DFT results

Within DFT-r2SCAN, Hf<sub>2</sub>TiSe<sub>6</sub> (space group C2/m, no. 12) is found to have a calculated minimum direct band gap of 0.255 eV.
Within r²SCANh, ordered Sc<sub>0.5</sub>Al<sub>2.5</sub>BN<sub>4</sub> (space group P3m1, no. 156) is found to have a calculated minimum direct band gap of 3.348 eV.
Within DFT-HSE06, AuScTe<sub>2</sub> (space group I-42d, no. 122) (lattice parameters set to AgScTe<sub>2</sub> values) is found to have a calculated minimum direct band gap of 2.058 eV.
In5GaSe6 (space group Cm) was studied in HSE06+D3, where its calculated minimum direct band gap equals 1.272 eV.
Ga6PAs5 (space group C2) (+3% uniaxial strain along [100]) was studied in DFT-r2SCAN, where its calculated minimum direct band gap equals 0.958 eV.
Within M08-HX, ordered Sn<sub>0.5</sub>Ge<sub>0.5</sub>O<sub>2</sub> (space group I-4m2, no. 119) is found to have a calculated minimum direct band gap of 7.929 eV.
kesterite-type copper zinc tin selenide (+2.25% isotropic strain within the (110) plane) was studied in DFT-HSE06, where its calculated minimum direct band gap equals 0.630 eV. Measurements on unstrained Cu2ZnSnSe4 (I-4) find a band gap of 0.98 eV (powder, diffuse reflectance).
orthorhombic CHN (space group Imm2) was studied in GLLB-SC, where its calculated minimum direct band gap equals 10.65 eV.
Within DD-r²SCANH, LiSb<sub>3</sub>O<sub>8</sub> (space group P2<sub>1</sub>/c, no. 14) is found to have a calculated minimum direct band gap of 4.297 eV.
Within DD-r²SCANH, C<sub>8</sub>H<sub>2</sub>Cl<sub>4</sub>O<sub>4</sub> (space group C2/m, no. 12) (under 3 GPa) is found to have a calculated minimum direct band gap of 5.701 eV.
Rb2K2MgP2 (space group R-3m) was studied in WC, where its calculated minimum direct band gap equals 0.683 eV.
Pd2Si5GeP4 (space group P1) (-4.5% uniaxial strain along [010], other dimensions held) was studied in PBEsol0, where its calculated minimum direct band gap equals 2.039 eV.